Computed values

compound & space group & case & functional & remark & result & lab value \\
\hline
Si$_{2}$C & P3m1 & at 6 GPa & DFT (PBEsol) & - & volume change -4.036 % & - \\
CsMnH$_{3}$ & Pm-3m & - & DFT (PBEsol) & - & K$_{0}$ 41 GPa & - \\
InN & - & - & AM05 & - & K$_{0}$ 119 GPa & bulk modulus 126 GPa (powder) \\
ordered RbCl$_{0.8}$I$_{0.2}$ & P4/mmm & at 1.5 GPa & DFT (PBE) & - & volume 35.8 Å³ per atom & - \\
B1 CdTe & - & - & MACE-MPA-0 (machine-learned potential) & - & volume 29.0 Å³ per atom & CdTe (F-43m): volume 34.01 Å³/atom (diffraction) \\
In3GaP4 & P-43m & - & WC & - & volume 24.5 Å³ per atom & - \\
LaIn$_{3}$ & Pm-3m & - & SCAN & doubtful: it includes the strain energy of another functional's geometry & E$_{form}$ -0.65 eV/atom & formation enthalpy -49.94 kcal/mol (AuCu3 type, 298 K, DTA) \\
SrHo2Ni2P4 & C2/c & - & DFT (PBE) & - & volume 20.0 Å³ per atom & - \\
V3ReS8 & P-6m2 & at 1.5 GPa & RPBE & - & total magnetic moment per atom 0.20 Bohr magnetons per atom & - \\
SrCaRe$_{2}$Bi$_{4}$ & P4mm & - & SevenNet-0 (machine-learned potential) & - & E$_{form}$ 0.03 eV/atom & - \\
InGa2P2As & Imm2 & +2.4% uniaxial strain along [100], other dimensions held & DFT (PBEsol) & - & strain energy per atom 5.027 meV atom⁻¹; uniaxial normal stress (compression negative) 3.032 GPa & - \\
pyrite-type PtSb$_{2}$ & Pa-3 & - & DFT (r2SCAN) & - & softest optical mode frequency at q = 0 (negative if unstable) 79.43 cm-1 & - \\
ordered GaP$_{0.5}$As$_{0.5}$ & P3m1 & - & GFN1-xTB (tight binding) & - & softest optical mode frequency at q = 0 (negative if unstable) 45.10 cm-1 & - \\
PtPF & P3m1 & at 2 GPa & optB88-vdW & - & computed E$_{g}$ (direct) 1.524 eV & - \\
Al$_{3}$P$_{2}$As & P3m1 & - & MACE-MPA-0 (machine-learned potential) & without LO-TO splitting & ω$_{max}$(Γ) 430 cm-1 & - \\
ZrS$_{2}$ & P4$_{2}$/nmc & - & GLLB-SC & - & electron effective mass 0.25 m_0 & - \\